Formula & Symmetry & System & measured & Functional & Remark & Result \\
\hline
rhombohedral lanthanum ferrite & - & -1% uniaxial strain parallel to [11$\bar{2}$0] & unstrained LaFeO3 (orthorhombic perovskite, Pbnm setting, Pnma): density = 6.656 g/cm³ (X-ray density) & r2SCAN meta-GGA & - & cell length a 5.610 Å; c 13.48 Å; theoretical density 6.627 g/cm^3; mean distance to the closest neighbouring atom 2.083 Å; minimum first-shell coordination distance d$_{min}$ of La 2.393 Å; first-shell La bond distance (max.) 2.873 Å \\
ZrPt$_7$ & Fm$\bar{3}$m & -1.5% uniaxial strain parallel to [111] & - & r2SCAN meta-GGA & - & cell length a 7.963 Å; theoretical density 19.17 g/cm^3; mean distance to the closest neighbouring atom 2.796 Å; minimum first-shell coordination distance d$_{min}$ of Pt 2.796 Å; first-shell Pt bond distance (max.) 2.834 Å; average transverse strain 0.528 % \\
NdSb$_2$O$_4$Cl & P4/mmm & - & - & DFT (PBEsol) & - & cell length a 3.803 Å; c 8.668 Å; theoretical density 6.454 g/cm^3; mean distance to the closest neighbouring atom 2.331 Å \\
double perovskite La$_2$CoPtO$_6$ & - & moments aligned ferromagnetically & La2CoPtO6 (monoclinic double perovskite, P21/c): a = 5.571, b = 5.672, c = 7.888 Å (12 K, P21/n setting, neutron powder diffraction, on the paper's own axes) & DFT (PBEsol) & - & cell length a 5.450 Å; lattice parameter b 5.786 Å; c 9.475 Å; theoretical density 8.499 g/cm^3; mean distance to the closest neighbouring atom 2.097 Å; interaxial angle β in the conventional cell 124.8 deg \\
Pt$_2$Al & Pnma & +1% equibiaxial strain in (100) & - & r2SCAN meta-GGA & - & cell length a 5.361 Å; lattice parameter b 4.117 Å; c 8.021 Å; theoretical density 15.65 g/cm^3; mean distance to the closest neighbouring atom 2.548 Å; minimum first-shell coordination distance d$_{min}$ of Al 2.546 Å \\
TiGeO$_4$ & I$\bar{4}$ & -0.75% equibiaxial strain in (001) & - & HSE06 hybrid DFT & - & cell length a 5.583 Å; c 8.112 Å; theoretical density 2.423 g/cm^3; mean distance to the closest neighbouring atom 1.744 Å; minimum first-shell coordination distance d$_{min}$ of O 1.734 Å; first-shell O bond distance (max.) 1.792 Å \\
Si$_4$GeSn$_3$ & P3m1 & -0.8% equibiaxial strain in (0001) & - & r2SCAN meta-GGA & - & cell length a 4.133 Å; c 13.71 Å; theoretical density 4.431 g/cm^3; mean distance to the closest neighbouring atom 2.496 Å; minimum first-shell coordination distance d$_{min}$ of Ge 2.497 Å; first-shell Ge bond distance (max.) 2.668 Å \\
NiAl3 & Pmmm & - & NiAl3 (ε, Pnma): density = 3.95 g/cm³ & r2SCAN meta-GGA & - & cell length a 2.765 Å; lattice parameter b 3.628 Å; c 5.482 Å; theoretical density 4.216 g/cm^3; mean distance to the closest neighbouring atom 2.611 Å; minimum first-shell coordination distance d$_{min}$ of Ni 2.615 Å \\
CoFe2Se4 & C2/m & - & b = 3.53 Å (X-ray diffraction, on the paper's own axes) & DFT (PBEsol) & - & cell length a 11.76 Å; lattice parameter b 3.467 Å; c 5.917 Å; theoretical density 7.556 g/cm^3; mean distance to the closest neighbouring atom 2.345 Å; interaxial angle β in the conventional cell 117.5 deg \\
Au$_4$AgGa & Cmmm & - & - & r2SCAN meta-GGA & - & cell length a 4.804 Å; c 4.756 Å; theoretical density 15.48 g/cm^3; mean distance to the closest neighbouring atom 2.791 Å \\
magnesium metagermanate & P2$_1$/m & at 3 GPa & MgGeO3 (ilmenite, R-3) at ambient pressure: density = 4.97 g/cm³ & HSE06+D3 & - & cell length a 5.507 Å; lattice parameter b 2.954 Å; c 7.151 Å; theoretical density 4.193 g/cm^3; mean distance to the closest neighbouring atom 1.777 Å; minimum first-shell coordination distance d$_{min}$ of O 1.709 Å \\
SnZnSe2 & P63mc & - & - & r2SCAN+rVV10 & - & cell length a 3.968 Å; c 16.08 Å; theoretical density 5.179 g/cm^3; mean distance to the closest neighbouring atom 2.548 Å \\
Y2Pt3PdAl2 & P3m1 & - & - & r2SCAN meta-GGA & - & cell length a 4.317 Å; c 9.254 Å; theoretical density 10.27 g/cm^3; mean distance to the closest neighbouring atom 2.680 Å; minimum first-shell coordination distance d$_{min}$ of Pd 2.626 Å; first-shell Pd bond distance (max.) 3.092 Å \\
Ba$_4$Mg$_3$Zn & P4/mmm & - & - & r2SCAN meta-GGA & - & cell length a 4.249 Å; c 17.58 Å; theoretical density 3.597 g/cm^3; mean distance to the closest neighbouring atom 3.691 Å; minimum first-shell coordination distance d$_{min}$ of Zn 3.579 Å; first-shell Zn bond distance (max.) 3.579 Å \\
Ba4Hf3O10 & I4/mmm & -3% uniaxial strain along [001] & - & HSE06 hybrid DFT & - & cell length a 4.185 Å; c 29.13 Å; theoretical density 8.104 g/cm^3; mean distance to the closest neighbouring atom 2.212 Å; minimum first-shell coordination distance d$_{min}$ of O 2.027 Å; first-shell O bond distance (max.) 2.093 Å \\
MgHg$_2$Hf$_3$Ti$_3$Ag$_3$ & Cmm2 & +1% uniaxial strain parallel to [010] & - & r2SCAN meta-GGA & - & cell length a 4.336 Å; lattice parameter b 13.21 Å; c 8.033 Å; theoretical density 10.31 g/cm^3; mean distance to the closest neighbouring atom 2.888 Å; minimum first-shell coordination distance d$_{min}$ of Mg 2.819 Å \\
TiCu$_2$ & Cmcm & +0.75% uniaxial strain parallel to [001] & - & r2SCAN meta-GGA & - & cell length a 7.907 Å; lattice parameter b 4.514 Å; c 4.410 Å; theoretical density 7.384 g/cm^3; mean distance to the closest neighbouring atom 2.563 Å; minimum first-shell coordination distance d$_{min}$ of Ti 2.563 Å \\
Zr$_4$Ir$_2$Co & R$\bar{3}$m & -1% equibiaxial strain in (0001) & - & DFT (PBEsol) & - & cell length a 4.490 Å; c 22.41 Å; theoretical density 10.29 g/cm^3; mean distance to the closest neighbouring atom 2.751 Å; minimum first-shell coordination distance d$_{min}$ of Ir 2.735 Å; first-shell Ir bond distance (max.) 2.805 Å \\
S & P42/mnm & at 4 GPa & S (rhombic α, Fddd) at ambient pressure: density = 2.07 g/cm³ (293 K) & r2SCAN+D3(BJ) & - & cell length a 5.187 Å; c 2.951 Å; theoretical density 2.682 g/cm^3; mean distance to the closest neighbouring atom 1.874 Å; average S-site bond length (first coordination sphere) 1.874 Å \\
In2Ti2O7 & C2/m & +2% biaxial strain in the (001) plane & - & HSE06 hybrid DFT & - & cell length a 6.600 Å; lattice parameter b 9.263 Å; c 5.111 Å; theoretical density 4.748 g/cm^3; mean distance to the closest neighbouring atom 1.883 Å; minimum first-shell coordination distance d$_{min}$ of Ti 1.801 Å \\
IGZO & R3m & +3% equibiaxial strain in (11$\bar{2}$0) & InGaZnO4 (R-3m): density = 6.1 g/cm³ (single crystal, epitaxial film, X-ray reflectivity) & r2SCAN meta-GGA & - & cell length a 3.372 Å; c 26.58 Å; theoretical density 6.159 g/cm^3; mean distance to the closest neighbouring atom 2.009 Å; minimum first-shell coordination distance d$_{min}$ of In 2.196 Å; first-shell In bond distance (max.) 2.250 Å \\
C14H12N2S4 & P-1 & at 4 GPa & - & rVV10 & doubtful & cell length a 4.151 Å; c 8.952 Å \\
ReMo$_{4}$S$_{6}$Te$_{4}$ & R3m & - & - & r2SCAN+D3(BJ) & - & cell length a 3.300 Å; c 97.81 Å; theoretical density 6.874 g/cm^3; mean distance to the closest neighbouring atom 2.490 Å; minimum first-shell coordination distance d$_{min}$ of Mo 2.411 Å; first-shell Mo bond distance (max.) 2.703 Å \\
Ga2Al3NP4 & R3m & - & - & HSE06 hybrid DFT & - & cell length a 3.721 Å; c 45.68 Å; theoretical density 3.258 g/cm^3; mean distance to the closest neighbouring atom 2.217 Å \\